Computed values

formula	symmetry	case	method	remark	result	expt.
Ga3NP2	R3	-	PBEsol0	-	calculated largest E$_{g}$ near the Fermi energy 0.909 eV; calculated E$_{gap}$ (HOMO-LUMO) 0.909 eV	-
SrZrCu$_{10}$	Pmmm	neutral Cu vacancy defect (site 4 of 5), 24-atom supercell, referenced to the pure elements	r²SCAN+rVV10	-	formation energy 0.92 eV	-
ordered Ge$_{0.375}$Si$_{0.625}$	P$\bar{4}$m2	neutral interstitial H atom, 32-atom supercell	DD-RSH-CAM	doubtful	total spin magnetic moment of the cell 0.250 μB; largest local spin magnetic moment μ$_{spin}$ 0.054 μB	-
BaMgAu2Ga	I-4m2	Ag substituting for Au, 1 in 10	r2SCAN	-	density of states N(E) averaged over approximately E$_{F}$ ± 0.4 eV 0.512 states/eV per atom	-
SnTe$_{3}$(110) surface	P4/nmm	thickness t = 9.3 Å	r2SCAN	-	specific surface energy 0.19 J/m²	-
Cd2HgSeTe2	Cmc21	(010) surface, 11.7 Å film	r²SCAN+SOC	doubtful: it includes the strain energy of another functional's geometry	specific surface energy 0.20 J/m²	-
MgCd2Se3	Cm	P substituting for Se (site 2 of 6), 1 in 12	r2SCAN	-	substitution energy E$_{sub}$ 2.49 eV	-
chalcopyrite CdSiAs$_{2}$	-	-	HSE06	-	calculated largest E$_{g}$ near the Fermi energy 1.435 eV; calculated E$_{gap}$ (HOMO-LUMO) 1.435 eV	band gap 1.55 eV
Zn$_{2}$GeTe$_{4}$(101) surface	I$\bar{4}$2m	thickness t = 5.3 Å	HSE06	-	calculated E$_{g}$^dir 2.194 eV	-
Li$_{12}$BiSb$_{3}$	Imm2	-	HSE06	-	calculated electronic band gap 0.85 eV	-
ScInTe$_{2}$	R$\bar{3}$m	-	HSE06	-	calculated electronic band gap 0.00 eV	-
NiCuSn$_{4}$	P4/mmm	In substituting for Sn, site fraction 1/16	PBEsol	-	density of states N(E) averaged over approximately E$_{F}$ ± 0.4 eV 0.398 states/eV per atom	-
Ti5Al2C2N	R-3m	-	r2SCAN	-	a 3.042 Å; c lattice constant 48.16 Å	-
LiRuBi2O6	P21/c	-	HISS	not the ground state	calculated largest E$_{g}$ near the Fermi energy 1.746 eV; calculated E$_{gap}$ (HOMO-LUMO) 1.746 eV; largest local spin magnetic moment μ$_{spin}$ 1.897 μB	-
LiTlHgTe2	C2/m	(001) surface, 9.1 Å film	HSE06	-	VBM depth below vacuum 5.14 eV	-
Sn3TeO4Br2	Amm2	-	HSE06	-	E$_{f}$ -1.02 eV per atom	-
ordered Zr$_{0.5}$Ti$_{0.5}$PtSi(010) surface	Pmc2$_{1}$	thickness t = 7.4 Å	PBEsol	-	density of states N(E) averaged over approximately E$_{F}$ ± 0.2 eV 0.835 states/eV per atom	-
LiYF$_{4}$(101) surface	I4$_{1}$/a	thickness t = 9.3 Å	r²SCAN+rVV10	doubtful: the cell's symmetry or starting geometry may have kept it from a lower structure	specific surface energy 1.27 J/m²	-
SrAu$_{2}$ZnAl	F222	-	PET-OMat-S (machine-learned potential)	-	cell volume per atom 22.0 A^3/atom	-
Li2BaSiTe4	I-42m	(100) surface, 11.2 Å film	PET-MAD-S 1.6 (machine-learned potential)	-	specific surface energy 0.31 J/m²	-
In3S4	P-1	neutral S vacancy (4-fold site), 35-atom cell, In-rich	optB88-vdW	doubtful: it includes the strain energy of another functional's geometry	formation energy 0.40 eV	-
Ta$_{4}$AuSiC$_{2}$(11$\bar{2}$0) surface	P$\bar{6}$m2	thickness t = 6.3 Å	r²SCAN+D3(BJ)	-	density of states N(E) averaged over approximately E$_{F}$ ± 0.2 eV 0.455 states/eV per atom	-
ordered In$_{0.5}$Al$_{0.5}$Se(001) surface	C2/c	thickness t = 12.3 Å	LDA	-	electron affinity (EA) 4.08 eV	-
Zr$_{4}$RuPd	P4/mmm	neutral Zr vacancy defect (13-fold site), 24-atom supercell	PBEsol+DMFT	-	maximum long-time d-shell magnetic moment in the paramagnetic phase 0.059 μB; maximum instantaneous local moment of a d shell 1.482 μB	-
Ag2CuSnSe4	I-4	neutral Sn vacancy, 32-atom cell, from the pure elements	PBEsol	-	formation energy 3.44 eV	-
LaPdSn$_{2}$(100) surface	Cmcm	thickness t = 6.7 Å	r2SCAN	-	mean nearest-neighbor separation 2.793 Å; film thickness measured between the outermost atomic centers 5.159 Å; minimum interatomic distance 2.601 Å	-
LaO$_{2}$	Immm	Zr substituting for La, site fraction 1/10	r²SCAN-L	-	total spin magnetic moment of the cell 1 μB; largest local spin magnetic moment μ$_{spin}$ 0.291 μB	-
MnAu$_{4}$Ag(110) surface	P4/mmm	thickness t = 9.5 Å	r2SCAN	not the ground state	density of states N(E) averaged over approximately E$_{F}$ ± 0.2 eV 0.396 states/eV per atom; spin polarization near E$_{F}$ -12.91 %; largest local spin magnetic moment μ$_{spin}$ 4.473 μB	-
BaPtNiAl$_{5}$(100) surface	Imm2	thickness t = 6.2 Å	PBEsol	-	workfunction 3.75 eV	-
Ta2Nb	P-3m1	-	PBEsol	doubtful: two programs disagree under PBEsol	RI at 589 nm 2.325	-
Ta5NbC3Se6	Cm	-	r²SCAN+D3(BJ)	-	ρ 9.652 g/cc; mean nearest-neighbor separation 2.379 Å; a 5.752 Å; b-axis length 9.963 Å; c lattice constant 9.251 Å; conventional unit-cell parameter β 102.0 deg	-
Zr3Au3Cu2	P-62m	(10-10) surface, 17.8 Å film	PBEsol	-	specific surface energy 1.84 J/m²	-